First-principles data

r²SCAN+U predicts that Li<sub>2</sub>FeO<sub>3</sub> (space group #12) has a theoretical bandgap energy of 0.0 eV.
DD-r²SCANH with spin-orbit coupling predicts that NbSBr (space group #160) has a theoretical bandgap energy of 1.0 eV.
an optimally tuned hybrid with spin-orbit coupling gives ordered K<sub>0.5</sub>Na<sub>0.5</sub>IO<sub>3</sub> (space group #146) a theoretical bandgap energy of 5.1 eV.
G0W0 with spin-orbit coupling gives cubic rubidium hexafluorogermanate (space group #225) a theoretical bandgap energy of 11.6 eV.
HSE gives calcium orthostannate (space group #55) a theoretical bandgap energy of 4.5 eV. Experimentally, it has a band gap of 5.05 eV.
r²SCAN predicts that ScRu<sub>3</sub>Si<sub>2</sub> (space group #191) has a theoretical bandgap energy of 0.0 eV.
HSE predicts that NaSrInO<sub>3</sub> (space group #12) has a theoretical bandgap energy of 3.9 eV.
HSE gives LiBaCd<sub>3</sub>P<sub>3</sub> (space group #160) a theoretical bandgap energy of 1.5 eV.
G0W0 with spin-orbit coupling predicts that BaSbO<sub>3</sub> (space group #225) has a theoretical bandgap energy of 1.7 eV. Experiment gives it a smallest direct gap of 2.54 eV (breathing-distorted cubic perovskite, powder, 300 K, diffuse reflectance spectroscopy).
HSE predicts that orthorhombic CeCl₂F₆ (space group Immm) has a theoretical bandgap energy of 2.0 eV.
HSE predicts that KLiHfSe<sub>3</sub> (space group #63) has a theoretical bandgap energy of 1.9 eV.
HSE gives MnVTe2 (space group R-3m) a theoretical bandgap energy of 1.3 eV.
HSE gives monoclinic Rb₂ThBr₆ (space group P2₁/c) a theoretical bandgap energy of 5.5 eV.
HSE06+D3 gives CsSbO<sub>2</sub> (space group #11) a theoretical bandgap energy of 3.7 eV.
HSE predicts that BeGe<sub>2</sub>F<sub>6</sub> (space group #5) has a theoretical bandgap energy of 5.5 eV.
GW (G0W0 from r²SCAN) predicts that CsAlH<sub>5</sub>As<sub>3</sub>O<sub>12</sub> (space group #9) has a theoretical bandgap energy of 7.3 eV.
G0W0 with spin-orbit coupling predicts that elpasolite CLLC has a theoretical bandgap energy of 7.9 eV.
r²SCAN predicts that NiRhIr (space group #44) has a theoretical bandgap energy of 0.0 eV.
HSE gives Ba2SrMoO6 (space group Fm-3m) a theoretical bandgap energy of 3.5 eV.
HSE predicts that K<sub>2</sub>HgO<sub>2</sub> (space group #139) has a theoretical bandgap energy of 3.5 eV.
HSE predicts that lutetium oxychloride (space group #129) has a theoretical bandgap energy of 6.5 eV.
GGA-PBE predicts that TaIrGe (space group #216) has a theoretical bandgap energy of 0.9 eV. In the lab, it shows a band gap of 1.64 eV (cubic half-Heusler (LiAlSi-type), ceramic, 300 K, UV-vis diffuse reflectance).
r²SCAN gives molybdenum trifluoride (space group #167) a theoretical bandgap energy of 2.5 eV.
HSE gives BaZnSbF (space group #129) a theoretical bandgap energy of 0.2 eV.